Compound, Space group, Method, Result, experimental value
LiTi3N4, C2/m, r2SCAN meta-GGA, density 4.62 g cm⁻³; cohesive energy (E_coh) 6.08 eV/atom; N(EF) 0.20 per eV per atom, -
CaMg2Cl6, P-31m, r2SCAN meta-GGA, calculated min. direct gap 6.26 eV, -
tetragonal cadmium indium selenide, P4̄2m, HSE06 hybrid DFT, calculated min. direct gap 1.82 eV, smallest direct gap 1.72 eV (photocurrent spectral response in a photoelectrochemical cell)
Bi2GeI2, R-3m, r2SCAN+rVV10, net magnetization 0.00 μB/atom, -